How well do first-principles methods describe C12H16FeN2O8 (C2/m)?

Volume. Calculations give 8.84 Å³/atom with r2SCAN+rVV10. Measurements give 9.48 Å³/atom (293 K, diffraction).